Computed values

Q: What does r2SCAN meta-GGA give for Mg₆GeO₈ (space group Fm3̄m)?
A: The separation between the self-trapped electron level and the bottom of the conduction band is 1.87 eV and the self-trapping energy E_ST for electrons is 0.09 eV.

Task: estimate the r2SCAN meta-GGA result for brucite (MDH).
Answer: density 2.42 g/cm^3 and E_coh 4.28 eV/atom
Measurements on it find a density of 2.33 g/cm³ (brucite) and a cohesive energy of 2005.9 kJ/mol (298.15 K, atomisation enthalpy at 298 K).

Q: What does a hydrogen-like model (on r2SCAN's band mass) give for the arsenic interstitial (Asᵢ) in indium(II) sulfide (InS) (space group I4/mmm) (remark: a hydrogen-like estimate)?
A: The defect donor level below the conduction band edge is 0.00 eV.

Q: What does HSE06 hybrid DFT give for Ca3Cu12RhSn16O48 (space group P1)?
A: The density is 6.76 g/cm^3 and the ΔE vs. competing phases is 56 meV atom⁻¹.

Q: What does r2SCAN+rVV10 give for BaSiSe3 (space group C2/m)?
A: The atomic volume is 28.3 Å³/atom.

Task: estimate the r2SCAN meta-GGA result for the Lu-Ni-Ga compound Lu₃Ni₂Ga₄ (space group P6̄).
Answer: incompressibility 103 GPa

Task: estimate the r2SCAN meta-GGA result for barium tungsten oxide (Ba₂WO₅) (space group Pnma).
Answer: energy of the self-trapped hole level above the valence band maximum 2.33 eV and self-trapping energy E_ST of a hole 0.96 eV

Task: estimate the HSE06 hybrid DFT result for a neutral oxygen vacancy defect (Vac_O) in lead gallium oxide (PbGa₂O₄) (space group Ama2) (in the oxygen-rich limit).
Answer: ΔE_f 3.76 eV

Q: What does r2SCAN+U give for Mn4Ta2O9 (space group P-3c1)?
A: The ΔE for the lowest-energy site swap of two unlike atoms is 1.48 eV.

Task: estimate the r2SCAN+U result for yttrium copper oxide (Y₂Cu₂O₅) (space group Pna2₁).
Answer: atomic volume 13.1 Å³/atom
In the lab, Y2Cu2O5 (Pna21) shows a volume of 13.14 Å³/atom (diffraction).

Q: What does r2SCAN+rVV10 give for cesium indium sulfide (CsIn₅S₈) (space group C2/m)?
A: The density is 4.76 g/cm^3, the ΔE vs. competing phases is -4 meV atom⁻¹ and the E_coh is 3.66 eV/atom.

Q: What does r2SCAN meta-GGA give for zinc aluminum sulfide (ZnAl₂S₄) (space group I4̄)?
A: The total magnetic moment per atom is 0.00 μB/atom.

Q: What does r2SCAN meta-GGA give for the (001) facet of Sc-Mn-Co compound Sc₂Mn₃Co (space group Cmcm)?
A: The surface energy is 1.93 J m-2.

Task: estimate the r2SCAN meta-GGA result for the (130) facet of nickel silicide (Ni₅Si₂) (space group Cccm) (remark: on (130), O next to Si, H to Ni).
Answer: r2SCAN H₂O* dissociation barrier 0.98 eV, r2SCAN H₂O(g) dissociative chemisorption barrier 0.34 eV, r2SCAN energy of H₂O fragments coadsorbed on neighboring sites -1.12 eV and r2SCAN transition-state energy for H₂O dissociation 0.343 eV

Task: estimate the r2SCAN meta-GGA result for SrPbO2 (space group P21/m).
Answer: high-frequency dielectric constant ε_∞ (r2SCAN) 4.57

Task: estimate the HSE06 hybrid DFT result for GaSr₂GeP (space group P2₁/m).
Answer: calculated band gap E_g 0.44 eV

Task: estimate the r2SCAN meta-GGA result for CsGeTaS₅ (space group P1̄).
Answer: atomic volume 27.6 Å³/atom

Q: What does r2SCAN meta-GGA give for ErMgAu (space group P-62m) (remark: 4f moments left out)?
A: The total magnetic moment per atom is 0.00 μB/atom.

Q: What does r2SCAN meta-GGA give for SnV4O12 (space group C2/c)?
A: The atomic volume is 12.1 Å³/atom.

Q: What does r2SCAN+rVV10, against HSE06's band edges give for the silver interstitial (Agᵢ) in tellurium disulfide (TeS₂) (space group R3̄m)?
A: The deepest defect transition level, from the nearer of the VBM and CBM is 0.16 eV.

Task: estimate the r2SCAN meta-GGA result for the Zr-Co-Ga compound ZrCo₄Ga₃ (space group R3̄m).
Answer: elongation of the equilibrium crystal shape 1, flatness of the crystal's equilibrium form 1.06, mean surface energy of the equilibrium morphology 1.693 J m-2 and E_form (5 nm NP) -0.090 eV/atom

Q: What does r2SCAN meta-GGA give for the (100) surface of VNi7Si16 (space group Fm-3m)?
A: The WF is 4.76 eV.

Task: estimate the r2SCAN+rVV10 result for ordered CdTe₀.₂₅S₀.₇₅ (space group P4̄3m).
Answer: atomic volume 27.2 Å³/atom

Task: estimate the r2SCAN meta-GGA result for ordered CsSe₀.₅S₀.₅ (space group P31m).
Answer: total magnetic moment per atom 0.00 μB/atom

Q: What does r2SCAN meta-GGA give for the (0001) facet of CdI2-type zirconium(IV) telluride?
A: The WF is 5.02 eV.

Q: What does r2SCAN meta-GGA give for palladium bismuth telluride (Pd₃Bi₂Te₂) (space group C2/m)?
A: The formation enthalpy is -0.32 eV/atom.

Q: What does r2SCAN meta-GGA give for the (110) facet of Pt-Al compound Pt₈Al (space group I4/mmm)?
A: The WF is 5.48 eV.

Task: estimate the the study of doping limits (r2SCAN+rVV10, against HSE06's band edges) result for PrTeI (space group Pmmn).
Answer: E_F − E_V at the p-type doping limit 0.80 eV

Q: What does r2SCAN meta-GGA give for strontium calcium vanadium oxide (Sr₄Ca₁₁VO₁₆) (space group I4/mmm)?
A: The density is 3.95 g/cm^3, the ΔE vs. competing phases is 77 meV atom⁻¹ and the E_coh is 5.54 eV/atom.

Task: estimate the r2SCAN meta-GGA result for scandium zirconium carbide (Sc₁₆Zr₄₈C) (space group I4/mmm) (non-spin-polarized).
Answer: density 5.63 g/cm^3, E_coh 5.28 eV/atom and DOS at the Fermi level 1.446 per eV per atom

Task: estimate the HSE06 hybrid DFT result for hafnium telluride (HfTe₄) (space group P4/mcc).
Answer: total magnetic moment per atom 0.00 μB/atom

Task: estimate the r2SCAN+rVV10 result for lanthanum aluminum germanide (La₂AlGe₂) (space group C2/c).
Answer: density 6.16 g/cm^3, ΔE vs. competing phases 55 meV atom⁻¹, E_coh 4.88 eV/atom and DOS at the Fermi level 0.48 per eV per atom